According to rev-vdW-DF2, monoclinic Sn4SSe2Te (Pm) has a mass density of 5.875 g/cc, a ⟨dNN⟩ of 2.774 angstrom, a unit cell dimension a of 4.566 angstrom, a b lattice parameter of 4.218 angstrom, a c of 11.63 angstrom and a β angle of the conventional unit cell of 90.06 degrees. According to PBE, monoclinic Sn2CdZnO4 (Pm) has a mass density of 5.898 g/cc, a ⟨dNN⟩ of 2.110 angstrom, a unit cell dimension a of 5.921 angstrom, a b lattice parameter of 3.520 angstrom, a c of 6.484 angstrom and a β angle of the conventional unit cell of 93.36 degrees. According to r²SCAN, monoclinic Ta2S5 (P2/m) has a mass density of 5.029 g/cc, a ⟨dNN⟩ of 2.380 angstrom, a unit cell dimension a of 4.881 angstrom, a b lattice parameter of 4.737 angstrom, a c of 7.844 angstrom and a β angle of the conventional unit cell of 108.1 degrees. According to r²SCAN, trigonal Al6N3P2As (P3m1) has a mass density of 3.089 g/cc, a ⟨dNN⟩ of 2.041 angstrom, a unit cell dimension a of 3.496 angstrom, a c of 17.31 angstrom and an average Al-site bond length (first coordination sphere) of 2.102 angstrom. At the PBEsol level, rhombohedral ZrGe2N4 (R3m) shows a mass density of 6.118 g/cc, a ⟨dNN⟩ of 1.973 angstrom, a unit cell dimension a of 6.028 angstrom and an average Zr-site bond length (first coordination sphere) of 2.112 angstrom. According to PBEsol, hexagonal Cs5AgTe3 (P-62m) has a mass density of 4.073 g/cc, a ⟨dNN⟩ of 3.301 angstrom, a unit cell dimension a of 9.995 angstrom, a c of 5.444 angstrom and an average Cs-site bond length (first coordination sphere) of 3.775 angstrom. At the PBE level, trigonal MgZn4SnO6 (P3m1) shows a mass density of 5.218 g/cc, a ⟨dNN⟩ of 2.021 angstrom, a unit cell dimension a of 3.321 angstrom, a c of 16.67 angstrom and an average of the 4 shortest interatomic distances from the Sn site of 2.343 angstrom. At the PBEsol level, orthorhombic Cd5SSe2Te2 (Imm2) shows a mass density of 7.053 g/cc, a ⟨dNN⟩ of 2.787 angstrom, a unit cell dimension a of 4.006 angstrom, a b lattice parameter of 5.789 angstrom, a c of 20.45 angstrom and an average of the 6 shortest interatomic distances from the Cd site of 2.878 angstrom. According to PBE+D3(BJ), AlB3As4 (Imm2) has a mass density of 3.869 g/cc, a ⟨dNN⟩ of 2.007 angstrom, a unit cell dimension a of 3.508 angstrom, a b lattice parameter of 14.03 angstrom, a c of 6.264 angstrom and an average As-site bond length (first coordination sphere) of 2.010 angstrom. At the PBEsol level, trigonal CuAl5 (P-3m1) shows a mass density of 3.592 g/cc, a ⟨dNN⟩ of 2.696 angstrom, a unit cell dimension a of 2.809 angstrom, a c of 26.86 angstrom and an average of the 12 shortest interatomic distances from the Cu site of 2.696 angstrom. At the PBE+D3(BJ) level, Nb4S3Se5 (Cm) shows a mass density of 5.858 g/cc, a ⟨dNN⟩ of 2.510 angstrom, a unit cell dimension a of 25.31 angstrom, a b lattice parameter of 3.379 angstrom, a c of 5.862 angstrom and a β angle of the conventional unit cell of 102.7 degrees. At the PBEsol level, tetragonal Mg2Pb3As3 (P4mm) shows a mass density of 7.882 g/cc, a ⟨dNN⟩ of 2.914 angstrom, a unit cell dimension a of 5.004 angstrom and an average of the 12 shortest interatomic distances from the Pb site of 3.381 angstrom. At the PBEsol level, trigonal GaAlSb2 (P3m1) shows a mass density of 4.878 g/cc, a ⟨dNN⟩ of 2.656 angstrom, a unit cell dimension a of 4.330 angstrom, a c of 7.134 angstrom and an average of the 4 shortest interatomic distances from the Sb site of 2.659 angstrom. According to PBE, Hf2ZrCr2N5 (I4/mmm) has a mass density of 9.478 g/cc, a ⟨dNN⟩ of 2.094 angstrom, a unit cell dimension a of 3.155 angstrom, a c of 21.91 angstrom and an average of the 6 shortest interatomic distances from the Cr site of 2.176 angstrom. According to PBE, C15 ZrV2 has a mass density of 6.455 g/cc, a ⟨dNN⟩ of 2.749 angstrom, a unit cell dimension a of 7.352 angstrom and an average of the 16 shortest interatomic distances from the Zr site of 3.082 angstrom. As measured, ZrV2 (Fd-3m) has a density of 6.4 g/cm³ and a = 7.439 Å (C15). According to PBEsol, Heusler TaRu2Al (Fm-3m) has a mass density of 11.86 g/cc, a ⟨dNN⟩ of 2.652 angstrom, a unit cell dimension a of 6.125 angstrom and an average of the 8 shortest interatomic distances from the Ta site of 2.652 angstrom. In the lab, it shows a = 6.13 Å (powder X-ray diffraction). At the PBE+D3(BJ) level, orthorhombic AlOI (Pmmn) shows a mass density of 4.937 g/cc, a ⟨dNN⟩ of 2.156 angstrom, a unit cell dimension a of 3.503 angstrom, a b lattice parameter of 3.648 angstrom, a c of 8.943 angstrom and an average of the 2 shortest interatomic distances from the I site of 2.689 angstrom. At the PBEsol level, tetragonal Mn3Cu3CdAl5 (P4mm) shows a mass density of 6.303 g/cc, a ⟨dNN⟩ of 2.574 angstrom, a unit cell dimension a of 2.808 angstrom, a c of 20.15 angstrom and an average of the 12 shortest interatomic distances from the Cd site of 2.810 angstrom. At the PBE level, Ni2GaAl3 (Pmmm) (at 3 GPa) shows a mass density of 4.961 g/cc, a ⟨dNN⟩ of 2.443 angstrom and an average of the 8 shortest interatomic distances from the Ni site of 2.445 angstrom. According to PBEsol, hexagonal Ru2VN3 (P-6) has a mass density of 8.259 g/cc, a ⟨dNN⟩ of 1.964 angstrom, a unit cell dimension a of 5.015 angstrom, a c of 2.724 angstrom and an average Ru-site bond length (first coordination sphere) of 2.054 angstrom. At the PBEsol level, monoclinic ZnN2H4S (P21) shows a mass density of 2.690 g/cc, a ⟨dNN⟩ of 1.326 angstrom, a unit cell dimension a of 3.743 angstrom, a b lattice parameter of 6.125 angstrom, a c of 7.074 angstrom and a β angle of the conventional unit cell of 99.64 degrees. According to r²SCAN, cubic Be4Te3Se (P-43m) has a mass density of 4.855 g/cc, a ⟨dNN⟩ of 2.350 angstrom, a unit cell dimension a of 5.543 angstrom and an average of the 4 shortest interatomic distances from the Be site of 2.401 angstrom. According to PBEsol, HfTiN2 (P-6m2) has a mass density of 10.19 g/cc, a ⟨dNN⟩ of 2.167 angstrom, a unit cell dimension a of 3.028 angstrom, a c of 5.221 angstrom and an average of the 6 shortest interatomic distances from the Ti site of 2.153 angstrom. At the PBE level, MnPtP (P-62m) shows a mass density of 10.86 g/cc, a ⟨dNN⟩ of 2.375 angstrom, a unit cell dimension a of 6.321 angstrom, a c of 3.725 angstrom and an average of the 4 shortest interatomic distances from the Pt site of 2.430 angstrom.